First-principles data

vdW-DF2 run on ZrPtS4 (space group P2/m), biaxially strained by -0.75% in the (100) plane finished: mean electron mass = 0.44 m_e
rev-vdW-DF2 run on WMo3S8 (space group Pmm2), +1.5% biaxial strain in (010), no Poisson relaxation finished: mean electron mass = 0.65 m_e
r2SCAN run on Pb5S2Se3 (space group C2/m) (remark: doubtful) finished: mean electron mass = 0.16 m_e
PBE+D3(BJ) run on Cs2Te3 (space group Cmc2_1), sheared by +2.25% between the [100] and [010] axes finished: mean electron mass = 0.45 m_e
r2SCAN run on Zn2InSc3O8 (space group R-3m) finished: mean electron mass = 0.36 m_e
r2SCAN run on Na2Zn2O3 (space group P21/c), -3.6% biaxial strain in the (100) plane finished: mean electron mass = 0.28 m_e
PBE run on Pb2Zn5S6Se (space group R3m) finished: mean electron mass = 0.97 m_e
PBE run on CaHfMoO6 (space group P312) finished: mean electron mass = 1.74 m_e
LDA run on GeSiN2O (space group Cc) finished: mean electron mass = 0.47 m_e
PBE run on SnSiO4 (space group Cmmm) finished: mean electron mass = 0.26 m_e
optB86b-vdW run on Zr3SiO8 (space group P2/m) finished: mean electron mass = 0.72 m_e
rev-vdW-DF2 run on SrTiO3 (space group P4mm) finished: mean electron mass = 0.58 m_e; vs observed: SrTiO3 (Pm-3m): electron mass = 1.8 mₑ (roughly, a density-of-states mass, at light doping, below 9 K, from the electronic specific heat, on Nb-doped single crystals)